DFT results

1. antifluorite Na2S in Fm-3m: GW (G0W0 from LDA) calculated smallest direct gap 4.270 eV
2. CdRbF₃ in #221, biaxially strained by -2.25% in the (110) plane: RPBE calculated smallest direct gap 4.357 eV
3. W2S3Se, sheet, +1% uniaxial strain in its plane, at right angles to a shortest lattice vector, other dimensions held: optB88-vdW calculated smallest direct gap 1.831 eV
4. anatase-type SnO₂ in #141, biaxially strained by -4.5% in the (100) plane, cell otherwise fixed: GW (G0W0 from PBE) calculated smallest direct gap 4.784 eV; vs observed: SnO2 (P42/mnm): band gap 3.7 eV (n-type)
5. SnTiSr₂O₆ in #25, under an applied pressure of 5 GPa: r2SCAN+D3(BJ)-ATM calculated smallest direct gap 3.075 eV
6. monoclinic NaOH in #11, under uniaxial strain of +1.5% in the [010] direction: r2SCAN calculated smallest direct gap 3.754 eV
7. LiNbO3-type TiZnO₃, +1.5% [1-100] uniaxial strain, lateral dimensions fixed: PBE calculated smallest direct gap 2.934 eV; vs observed: unstrained TiZnO3 (R-3): band gap 3.1 eV
8. ordered W₀.₂₅Mo₀.₇₅SSe in #156, +3% [11-20] uniaxial strain, lateral dimensions fixed: GFN1-xTB (tight binding) (remark: doubtful: it relaxed to a cell whose proportions differ from the given one's by over 8%) calculated smallest direct gap 0.447 eV
9. Pb₂Se₂VO₈Cl in #4, under an applied pressure of 6 GPa: HSE06 calculated smallest direct gap 2.098 eV
10. ordered W₀.₅Mo₀.₅SeTe in #187, biaxially strained by +1.5% in the (0001) plane: PBE+D3(BJ) calculated smallest direct gap 0.380 eV
11. CdCl₂ in #166, biaxially strained by +1.5% in the (0001) plane: HSE06 calculated smallest direct gap 4.629 eV; vs observed: unstrained CdCl2 (R-3m): band gap 6.4 eV (single crystal, near-normal-incidence reflectance)
12. SnS in Pnma, +2% uniaxial strain along [001]: PBE calculated smallest direct gap 0.838 eV; vs observed: unstrained SnS (orthorhombic, Pnma): smallest direct gap 1.3 eV
13. beta-quartz SiO₂: HSE06@PBE calculated smallest direct gap 7.724 eV; vs observed: SiO2 (P42/mnm): optical gap 8.75 eV (single crystal, 290 K, optical absorption threshold)
14. TiWO5 in Pm, at 7.5 GPa: HSE06 calculated smallest direct gap 2.378 eV
15. MgCaCl₄ in #123: GW (G0W0 from PBE) calculated smallest direct gap 5.678 eV
16. B3 BeS, -3% [001] uniaxial strain, lateral dimensions fixed: GW (G0W0 from LDA) calculated smallest direct gap 7.249 eV
17. Zn₅MgO₆ in #8, biaxially strained by +0.8% in the (001) plane: HSE06@PBE calculated smallest direct gap 2.778 eV
18. SnSi₂C₃ in #36: PBE0@PBE calculated smallest direct gap 4.055 eV
19. ordered AlSb₀.₇₅As₀.₂₅ in #215: GW (G0W0 from PBE) calculated smallest direct gap 1.453 eV
20. In₂Ba₃O₆ in #139: HSE06 calculated smallest direct gap 2.838 eV
21. moschelite (HgI) in I4/mmm, at 3 GPa: PBE0@PBE calculated smallest direct gap 2.904 eV
22. InS in #12: LDA calculated smallest direct gap 1.323 eV; vs observed: InS (orthorhombic, Pnnm): smallest direct gap 2.58 eV (single crystal, 10 K, optical absorption)
23. Sn₂TiSSe₅ in #156, under uniaxial strain of +1.5% in the [11-20] direction: HSE03 calculated smallest direct gap 0.741 eV
24. ordered W₀.₅Mo₀.₅Te₂, 2D sheet, +2.4% equibiaxial in-plane strain: PBE calculated smallest direct gap 0.880 eV